Computed values

Within OFR2, intermetallic Mn$_2$FeSn (#63) (remark: doubtful: it includes the strain energy of another functional's geometry) is found to have a mixing enthalpy with respect to P63/mmc Mn$_3$Sn and P63/mmc Fe$_3$Sn of -5.477 meV/atom.
Within PBEsol+D3, the (0001) facet of cesium nonachlorodibismuthate (#150) (slab thickness = 9.4 Å) is found to have a conduction band minimum below the vacuum level of 3.23 eV.
Within r²SCAN+rVV10, a neutral vacancy on the gallium sublattice (V$_\text{Ga}$) (site 2 of 2) in indium gallium nitride (InGaN$_2$) (#38) (simulation box of 32 atoms) is found to have a total spin moment m$_s$ of the cell of 3 μ_B and a largest local magnetic moment (spin contribution) of 0.685 μ_B.
Within rSCAN, the (110) facet of zirconium tin sulfide (ZrSnS$_4$) (#74) (slab thickness = 7.7 Å) is found to have a calculated energy band gap of 1.15 eV.
A zinc atom occupying an aluminum lattice site (Zn$_\text{Al}$) (site 2 of 3) in indium aluminum arsenide (In$_5$Al$_3$As$_8$) (#8) (substituted fraction x = 1/6) was studied in GGA-PBEsol, where its ΔE$_{sub}$ equals 0.99 eV.
Within r²SCAN, La2PtPdP2 (Amm2) is found to have a volume per atom of 21.1 Å³/atom.
Within r²SCAN, intermetallic Ru$_2$RhNi$_2$Al$_5$ (#99) is found to have a unit-cell parameter a of 2.971 Å and a c of 14.37 Å.
Within GGA-PBEsol, an antimony atom occupying a chromium lattice site (Sb$_\text{Cr}$) in intermetallic WMo$_2$Cr (#216) (substituted fraction x = 1/8) (remark: doubtful) is found to have a ΔE$_{sub}$ of 1.24 eV.
Within r²SCAN+D3(BJ)-ATM, the (001) facet of intermetallic VIr$_2$ (#141) (slab thickness = 11.5 Å) is found to have a N(E) within ~0.2 eV of E$_F$ of 0.785 states/eV per atom, a spin polarisation near the Fermi level of 26.15 % and a largest local magnetic moment (spin contribution) of 1.062 μ_B.
Within PET-MAD-S 1.6 (machine-learned potential), yttrium orthovanadate (#141) is found to have a volume per atom of 13.3 Å³/atom. As measured, YVO4 (I41/amd) has a volume of 13.28 Å³/atom (diffraction).
Within HSE, the (110) facet of intermetallic V$_3$W (#225) (slab thickness = 10.6 Å) is found to have a N(E) within ~0.2 eV of E$_F$ of 0.886 states/eV per atom.
Within GGA-PBEsol, a tungsten atom occupying a zirconium lattice site (W$_\text{Zr}$) (site 1 of 2) in hafnium zirconium carbide (HfZr$_4$C$_5$) (#12) (substituted fraction x = 1/12) is found to have a N(E) within ~0.4 eV of E$_F$ of 0.200 states/eV per atom.
Within r²SCAN, a mercury atom occupying a gallium lattice site (Hg$_\text{Ga}$) (site 1 of 2) in strontium gallium oxide (SrGa$_4$O$_7$) (#15) (substituted fraction x = 1/8) is found to have a unit-cell parameter a of 13.67 Å, a b lattice parameter of 9.331 Å, a c of 5.730 Å, a mean distance between the dopant and its 4 nearest neighbours of 2.189 Å and a relative change in mean atomic volume of 2.138 %.
Within GGA-PBEsol, the (110) facet of intermetallic AuInSn (#216) (slab thickness = 4.7 Å) is found to have a work function Φ of 4.33 eV.
A hafnium atom occupying a tantalum lattice site (Hf$_\text{Ta}$) (site 3 of 3) in zirconium tantalum aluminum carbide (ZrTa$_5$Al$_2$C$_4$) (#164) (substituted fraction x = 1/20) was studied in GGA-PBEsol, where its ΔE$_{sub}$ equals -0.69 eV.
Within EAM (force field), Fe2Pt5Ni3 (C2/m) is found to have a volume per atom of 12.7 Å³/atom.
Within r²SCAN, intermetallic Bi$_2$Pd (#205) is found to have a N(E) within ~0.4 eV of E$_F$ of 0.438 states/eV per atom.
A gallium atom occupying an iron lattice site (Ga$_\text{Fe}$) in tetragonal diiron boride (#140) (substituted fraction x = 1/16) was studied in HSE (remark: doubtful: it includes the strain energy of another functional's geometry), where its ΔE$_{sub}$ equals 1.03 eV.
Within GGA-PBEsol, a germanium atom occupying an aluminum lattice site (Ge$_\text{Al}$) in intermetallic CaGa$_3$Al (#107) (substituted fraction x = 1/9) is found to have a N(E) within ~0.4 eV of E$_F$ of 0.261 states/eV per atom.
The (110) facet of cesium manganese chloride (Cs$_2$MnCl$_6$) (#225) (slab thickness = 7.2 Å) was studied in GGA-PBEsol, where its conduction band minimum below the vacuum level equals 5.11 eV.
A sulfur atom occupying a nitrogen lattice site (S$_\text{N}$) in Ti$_3$CAsN (#164) (substituted fraction x = 1/8) was studied in r²SCAN, where its N(E) within ~0.4 eV of E$_F$ equals 0.401 states/eV per atom.
Within WC, the (10-11) facet of magnesium hafnate (#148) (slab thickness = 17.5 Å) is found to have an IP of 6.12 eV.
Within MACE-MPA-0 (machine-learned potential), a bismuth atom occupying an antimony lattice site (Bi$_\text{Sb}$) (site 4 of 7) in In$_5$Al$_3$PSb$_7$ (#6) (substituted fraction x = 1/14) is found to have a ΔE$_{sub}$ of 0.37 eV.
Within HSE, a (100)-oriented slab of intermetallic TiNb$_2$Ga$_2$ (ca. 14 Å thick, in the ordered crystal's own setting) (remark: doubtful: the cells may be in different spin or electronic states, so their differences needn't come from the stated change) is found to have a work function Φ of 3.88 eV.